[r²SCAN+rVV10] K3LiTi4O10 (Cm): heat of formation = -3.0 eV per atom
[r2SCAN] hexagonal LaNi₃In₂ (P6/mmm, no. 191): heat of formation = -0.3 eV per atom
[LAK] tetragonal Mg₂BeP₂ (P-4m2, no. 115): heat of formation = -0.4 eV per atom
[r²SCAN+U] Rb3Co2O5 (P21/m): heat of formation = -1.4 eV per atom
[r2SCAN] monoclinic La₆CoBi₂ (P2₁/c, no. 14): heat of formation = -0.6 eV per atom
[r2SCAN] cubic Na₂Sr₂(O₂)₃ (I2₁3, no. 199): heat of formation = -1.7 eV per atom
[r2SCAN] tetragonal Y₂InGe₂ (P4/mbm, no. 127): heat of formation = -0.8 eV per atom
[r²SCAN+rVV10] Cu3Au-type VPt₃: heat of formation = -0.5 eV per atom; vs measured: VPt3 (I4/mmm): formation enthalpy = -0.284 eV/atom (direct synthesis calorimetry at 1473 K)
[r2SCAN] hexagonal UNpB₄ (P6/mmm, no. 191): heat of formation = -0.6 eV per atom
[r2SCAN] Sr9Mn2Bi6O2 (P4mm): heat of formation = -1.3 eV per atom
[r²SCANh] triclinic Ca₂(SO₃)(SO₄) (P-1, no. 2): heat of formation = -2.4 eV per atom
[HSEsol] In2ZrBr6 (Fm-3m): heat of formation = -1.2 eV per atom
[PBE] tetragonal Ti₅MnFe₄Pt₂ (P4/mmm, no. 123): heat of formation = -0.5 eV per atom
[r2SCAN] LiAlS2 (P41212): heat of formation = -1.5 eV per atom
[PBEsol] hexagonal LuPtSn (P-62m, no. 189): heat of formation = -1.1 eV per atom
[PBE] Na3AuV2O4 (P-3m1): heat of formation = -1.7 eV per atom